Calculated properties

## NiAg3Cu4 in Pmm2
EAM (force field) results
modulus of rigidity (Hill average): 25.59 GPa
VRH Young's modulus: 71.44 GPa
Hill-averaged Poisson ratio: 0.396
speed of sound (longitudinal, polycrystalline): 3.987 km s⁻¹
polycrystalline transverse sound velocity: 1.656 km s⁻¹
θD from elastic constants: 230.6 K

## Si4AsN3O2 in Cc, P1 order with 31% unlike pairs
r2SCAN results
directionally averaged hole effective mass (harmonic mean): 2.007 m_0
E_rel (reference: P1 ordering, 54% unlike pairs): -62.75 meV per atom

## LiAlHf2O6 in Pmm2
revTPSS results
remark: doubtful: it includes the strain energy of another functional's geometry
formation energy from the elements: -2.86 eV/atom

## C6H8Br2N2Ni in P2/c
M06-2X results
theoretical Eg (direct): 7.231 eV

## ScYAl2N4 in Cmmm, 6 GPa
r²SCAN+rVV10 results
cell volume per atom: 10.7 Å³ per atom

## Y6Ga3O2 in I4/mmm
HSE06 results
N(E) within ~0.4 eV of EF: 0.270 states/eV per atom
modulus of rigidity (Hill average): 42.54 GPa
VRH Young's modulus: 107.6 GPa
C11: 136.5 GPa
C12: 60.69 GPa
C13: 39.32 GPa

## ZrCoZn5 in P4/mmm
r2SCAN results
cell volume per atom: 15.6 Å³ per atom

## Li3NbO4 in I-42m
MS1 results
cell volume per atom: 11.2 Å³ per atom
measured: Li3NbO4 (C2/m): volume 9.39 Å³/atom (20 K, diffraction)

## V9Re4 in R-3m
HSE06 results
N(E) within ~0.4 eV of EF: 0.702 states/eV per atom

## Sn2Cd2SeTe3 in C2/m, on the lattice of Sn2Ge2SeTe3
PBEsol results
N(E) within ~0.2 eV of EF: 0.147 states/eV per atom

## ordered Mg0.25Zn0.25Hg0.5Te in I-42m
B3LYP results
cell volume per atom: 35.1 Å³ per atom

## Sn3Si6C in Imm2
PET-OMAD-S (machine-learned potential) results
θD from elastic constants: 352.1 K

## Cd4SnS3Te2 in R3m
mBEEF results
remark: doubtful: it includes the strain energy of another functional's geometry
formation energy from the elements: -0.39 eV/atom

## LaRu2FeO6 in R3, -1.2% biaxial strain in the (0001) plane
SevenNet-l3i5 (machine-learned potential) results
cell volume per atom: 11.9 Å³ per atom

## HgCoC4N4Se4 in I-4, +1.6% biaxial strain parallel to (001), zero out-of-plane strain
LDA results
largest on-site spin moment: 2.377 μ_B

## ZrTeFI in P1
rVV10 results
directionally averaged hole effective mass (harmonic mean): 0.723 m_0
modulus of rigidity (Hill average): 16.09 GPa
VRH Young's modulus: 42.04 GPa
maximum phonon frequency at Γ (simulation cell): 352.4 cm-1
E_rel (reference: R3m ordering, 40% unlike pairs): 10.70 meV per atom
Hill-averaged Poisson ratio: 0.307

## ZrSiGe2 in Pmm2
LDA results
N(E) within ~0.2 eV of EF: 0.476 states/eV per atom

## Cr8Al in I4/mmm
PBEsol+DMFT results
largest long-lived d-shell local moment in the paramagnetic state: 0.133 μ_B
largest instantaneous d-electron local moment: 1.938 μ_B
m*/m_band: 1.235

## InSe2 in P1
HSE06 results
θD from elastic constants: 130.9 K

## ordered Hf0.5Zr0.5SnS4 in C2/m
r2SCAN results
conduction-band effective mass: 0.25 m_0

## scheelite-type YVO4 in I4_1/a, ε_[001] = -4.5%, uniaxial
SevenNet-0 (machine-learned potential) results
strain energy: 11.75 meV per atom
σ_uniaxial (tensile > 0): -6.889 GPa

## L10 NiFe
r2SCAN results
N(E) within ~0.2 eV of EF: 0.617 states/eV per atom
average Fermi velocity: 5.109 10⁵ m/s
spin polarisation in the vicinity of the Fermi level: -53.20 %
largest on-site spin moment: 2.953 μ_B
energy relative to the P42/mmc phase: -18.83 meV per atom
measured: NiFe (alloy, Fm-3m): ordered moment 2.6 μB (for Fe, neutron diffuse scattering)

## CaPbSeS in P4mm
r2SCAN results
remark: without LO-TO splitting
highest-frequency Γ mode without LO–TO splitting: 235 cm-1

## YRu2GeC in Cmcm
AM05 results
N(E) within ~0.2 eV of EF: 0.535 states/eV per atom

## SrLaPSe in R3m
HSE06 results
cell volume per atom: 29.4 Å³ per atom

## CdPb4SSe4 in I4/m
PET-MAD-S 1.6 (machine-learned potential) results
lowest ω_opt(Γ) (< 0 if imaginary): -65.99 cm-1

## BaCoBi2 in Cmcm, ISPIN = 1
r2SCAN results
cell volume per atom: 28.5 Å³ per atom

## Na2TlNbO4 in I-42m, biaxial ε∥ = +1%, (110) plane
HSE06+BSE results
lowest direct exciton binding energy: 0.656 eV
EX (lowest bright state): 4.039 eV
n at 589 nm including e–h interaction: 2.169

## CS2 in P42/mnm, at 2 GPa
rVV10 results
cell volume per atom: 22.0 Å³ per atom

## Ti5MoCo4 in P4/mmm, +2.25% biaxial strain parallel to (001), zero out-of-plane strain
r2SCAN results
mean distance to the closest neighbouring atom: 2.614 angstrom
d_min(Ti–first shell): 2.568 angstrom
longest Ti–X distance (X = first-shell neighbor): 3.106 angstrom

## La2Fe2CoPtB4 in C222
HSE06 results
theoretical energy band gap: 0.00 eV

## Na2Zn2SbAs in P-4m2
PBEsol results
lowest ω_opt(Γ) (< 0 if imaginary): 58.88 cm-1